Task: estimate the DFT-HSE06 result for SrCaTi₂O₆ (I4̄2m, #121) (-3.6% (001) biaxial strain, out-of-plane dimension fixed).
Answer: computed smallest direct gap 3.897 eV

Q: What does DFT-PBE give for Na₃Cu₅O₄ (Cm, #8) (-2.4% (001) biaxial strain, out-of-plane dimension fixed)?
A: The computed smallest direct gap is 0.821 eV.

Q: What does B3LYP give for SiGe (P2₁/m, #11) (under biaxial strain of -2.4% in the (001) plane)?
A: The computed smallest direct gap is 1.395 eV.

In experiments on unstrained ZnO (zinc blende, F-43m), the band gap is 3.27 eV.
Task: estimate the PBE0@PBE result for B3 zinc oxide (under biaxial strain of -4.5% in the (110) plane).
Answer: computed smallest direct gap 3.134 eV

Task: estimate the HSE06@PBE result for Mg₃Cd₄HgTe₈ (Pm, #6).
Answer: computed smallest direct gap 1.737 eV

Task: estimate the DFT-r2SCAN result for ScAlN₂ (P4/mmm, #123) (under biaxial strain of -0.8% in the (110) plane).
Answer: computed smallest direct gap 1.098 eV

Task: estimate the DFT-PBEsol result for Ge₂SiN₄ (I4̄2d, #122) (under biaxial strain of -1% in the (001) plane).
Answer: computed smallest direct gap 2.803 eV

Q: What does PBE0@PBE give for LuAgH₂F₂ (R3m, #160)?
A: The computed smallest direct gap is 4.916 eV.

Task: estimate the DFT-PBEsol result for GeSi4C5 (P3m1).
Answer: computed smallest direct gap 2.746 eV

Task: estimate the HSE06@PBE result for PbBeS₂ (P3m1, #156).
Answer: computed smallest direct gap 1.750 eV

Measurements on unstrained SiO2 (P42/mnm) find an optical gap of 8.75 eV (single crystal, 290 K, optical absorption threshold).
Q: What does HSE06+D3(BJ)-ATM give for orthorhombic tridymite (silica) (C222₁, #20) (+3% uniaxial strain parallel to [010])?
A: The computed smallest direct gap is 7.316 eV.

Q: What does HSE06@PBE give for Ba2AlTaO6 (P4/mmm)?
A: The computed smallest direct gap is 3.160 eV.

Task: estimate the PBE0@PBE result for Li4In3GaSe8 (R3m).
Answer: computed smallest direct gap 1.609 eV

Q: What does WC give for LiSbZr₂O₆ (P4/mmm, #123)?
A: The computed smallest direct gap is 1.977 eV.

Q: What does WC give for cubic perovskite GeTiO₃ (P = 3 GPa)?
A: The computed smallest direct gap is 2.102 eV.

In the lab, ZrO2 (tetragonal, P42/nmc) shows a smallest direct gap of 5.87 eV (film, nanostructure, 5 nm layers in Al2O3 nanolaminate, Al2O3 absorption subtracted, optical transmission and reflection).
Q: What does GW (G₀W₀@PBE) give for t-zirconia (under biaxial strain of -2% in the (001) plane)?
A: The computed smallest direct gap is 5.742 eV.

As measured, ZnTe (F-43m) has a band gap of 2.26 eV.
Task: estimate the mBJ result for zinc telluride.
Answer: computed smallest direct gap 2.347 eV

Q: What does HSE06@PBE give for Ge₂Bi₂Te₅ (Cm, #8) (+0.75% uniaxial strain parallel to [100])?
A: The computed smallest direct gap is 0.597 eV.

Task: estimate the r2SCAN+D3(BJ) result for WSTe (Cm) (-1.6% uniaxial strain along [100]).
Answer: computed smallest direct gap 1.461 eV

Task: estimate the DFT-PBEsol result for Rb₄CdAsP (R3m, #160).
Answer: computed smallest direct gap 0.751 eV

Experimentally, Ge0.25Sn0.75S (Pnma) has a smallest direct gap of 1.31 eV (nanostructure, diffuse reflectance).
Task: estimate the DFT-r2SCAN result for Sn3GeS4 (Cm).
Answer: computed smallest direct gap 0.680 eV

When MgSiO3 (enstatite, Pbca) is measured, the band gap is 8.8 eV (300 K, normal-incidence specular reflectance).
Task: estimate the HSE06@PBE result for bridgmanite (MgSiO3) (Pnma).
Answer: computed smallest direct gap 7.894 eV

When Zr3N4 (cubic Th3P4 type, I-43d) is measured, the band gap is 1.6 eV (direct; spectroscopy combined with theory, soft X-ray spectroscopy).
Q: What does WC give for spinel zirconium(IV) nitride?
A: The computed smallest direct gap is 0.679 eV.

Q: What does DFT-PBEsol give for CrGaO₃ (R32, #155)?
A: The computed smallest direct gap is 1.673 eV.

Q: What does HSE06+D3(BJ) give for SnMgO₂ (Pm, #6) (P = 16 GPa)?
A: The computed smallest direct gap is 1.427 eV.

Task: estimate the GW (G₀W₀@LDA) result for CsPbI₂Br perovskite (P4/mmm, #123).
Answer: computed smallest direct gap 2.266 eV

As measured, GaN (wurtzite, P63mc) has a band gap of 3.4 eV (at Γ).
Q: What does GW (G₀W₀@PBE) give for gallium nitride (P6₃/mmc, #194)?
A: The computed smallest direct gap is 2.671 eV.

Measurements on In5P2As3 (alloy, F-43m) find a band gap of 0.79 eV (film, 77 K, photoluminescence).
Q: What does r2SCAN+rVV10 give for In₅P₂As₃ (Imm2, #44) (under biaxial strain of +1.5% in the (010) plane)?
A: The computed smallest direct gap is 0.215 eV.

Q: What does DFT-PBEsol give for Al₂PSb (P4̄m2, #115)?
A: The computed smallest direct gap is 0.521 eV.

Q: What does PBE0+D3(BJ) give for Al₇PAs₆ (R3m, #160)?
A: The computed smallest direct gap is 3.365 eV.

Q: What does DFT-r2SCAN give for NaAgO (I4/mmm)?
A: The computed smallest direct gap is 1.746 eV.

Experiment gives unstrained CsPbBr1.5Cl1.5 (alloy, Pnma) a band gap of 2.6 eV (diffuse reflectance).
Q: What does DFT (LDA) give for Cs₂Pb₂Cl₃Br₃ (Pmmm, #47) (+2.4% uniaxial strain parallel to [010])?
A: The computed smallest direct gap is 1.394 eV.